Calculated properties

formula  symmetry  system  theory  remark  result  experiment
N2SSeTeY4  P1, #1  -  M06-SX  -  calculated bandgap 2.03 eV  -
TaTi2O6  P-31c  -  MACE-MPA-0 (machine-learned potential)  -  isotropic aggregate VS 3.810 km s⁻¹; Debye temperature (elastic) 568.9 K  -
Co3Mn8Nb  P3m1, #156  -  N12  -  enthalpy of formation 0.02 eV atom⁻¹  -
F3Lu  Pm-3m, #221  under uniaxial strain of -1.2% in the [001] direction  WC  -  average volume per atom 19.2 Å3/atom  -
As4HgIn4Se  R3m, #160  [0001], [1-100] shear strain component = +0.75%  vdW-DF2  -  energy difference ΔE with respect to the unstrained lattice 0.086 meV/atom; τ_shear 0.114 GPa  -
CrCu4  I4/m, #87  -  PBEsol+DMFT  -  largest lasting magnetic moment of any d shell in the paramagnetic regime 3.823 Bohr magnetons; largest instantaneous d-shell moment m_inst 3.987 Bohr magnetons  -
Cu2SeSnTe3Zn  Ama2, #40  -  vdW-DF-cx  -  calculated bandgap 0.00 eV  -
Ga4Al3N3As4  Imm2  +3% biaxial strain in the (010) plane  r2SCAN0  -  calculated bandgap 1.03 eV  -
Pt4In3Ga  I4/mmm  -  DFT (LDA)  -  density of states within about 0.2 eV of the Fermi energy 0.389 states/eV per atom  -
BaFLuTe2  P4/mmm, #123  -  WC  -  modulus of rigidity (Hill average) 31.30 GPa; aggregate Young's modulus Y (VRH) 78.69 GPa; stiffness matrix element C11 118.7 GPa; stiffness matrix element C12 26.66 GPa; stiffness matrix element C13 13.84 GPa  -
B19 TiPd  Pmma  -3.6% uniaxial strain along [100]  DFT-PBEsol  -  density of states within about 0.2 eV of the Fermi energy 1.204 states/eV per atom; avg. Fermi velocity vF 2.786 10⁵ m/s; energy difference ΔE with respect to the unstrained lattice 11.07 meV/atom; uniaxial tensile stress (negative in compression) -6.804 GPa  -
HfCr2N  Amm2  -  RPA@PBEsol  doubtful: it includes the strain energy of another functional's geometry  energy difference ΔE with respect to the Cmmm ordered configuration 235.3 meV/atom  -
BaLaN5Ti2  P4/mmm, #123  -  DFT-PBEsol  -  bulk modulus B 159 GPa  -
Ba3Ge3Pb2SbSr3  C2, #5  biaxial ε∥ = -2%, (010) plane  DFT-r2SCAN  -  average volume per atom 33.9 Å3/atom  -
CdHgS3Zn  P3m1, #156  -  MACE-MPA-0 (machine-learned potential)  -  stiffness matrix element C44 15.08 GPa; isotropic Poisson ratio (VRH) 0.349; vL (polycrystal) 3.796 km s⁻¹; isotropic aggregate VS 1.829 km s⁻¹; Debye temperature (elastic) 210.8 K  -
ordered GeS0.5Te0.5  I-42d, #122  -  DFT-r2SCAN  -  average volume per atom 25.8 Å3/atom  -
GaRu2Sc3  P4/mmm, #123  biaxial ε∥ = +1%, (001) plane  DFT-HSE06  -  average volume per atom 17.3 Å3/atom  -
MgPd2Zr  Fm-3m, #225  -  DFT-PBEsol  -  enthalpy of formation -0.69 eV atom⁻¹  -
NiO6ReSr2  Fm-3m, #225  -  PET-OMat-S (machine-learned potential)  -  average volume per atom 12.6 Å3/atom  NiO6ReSr2 (I4/m): volume = 12.17 Å³/atom (diffraction)
Cu7W  Fm-3m, #225  -  OFR2  -  density of states within about 0.2 eV of the Fermi energy 1.016 states/eV per atom  -
CdClI  P2_1/m, #11  -  HSE06+D3  -  lattice parameter a 6.878 Å; lattice parameter b 4.116 Å; lattice constant c 6.953 Å; mass per unit volume 4.666 g/cm3; average nearest-neighbor distance 2.741 Å; β (conventional cell) 96.46 degrees  -
TaW2Mo5  P42/mmc  -  DFT-r2SCAN  -  enthalpy of formation -0.08 eV atom⁻¹  -
C2Ge2TiW3  P3m1, #156  lattice fixed to that of Nb3TiC2Ge2  DFT-PBEsol  -  bulk modulus B 167 GPa  -
NiPt3Te8  R-3m, #166  -  PBEsol+DMFT  -  largest lasting magnetic moment of any d shell in the paramagnetic regime 0.101 Bohr magnetons; largest instantaneous d-shell moment m_inst 1.024 Bohr magnetons; quasiparticle mass enhancement 1.060  -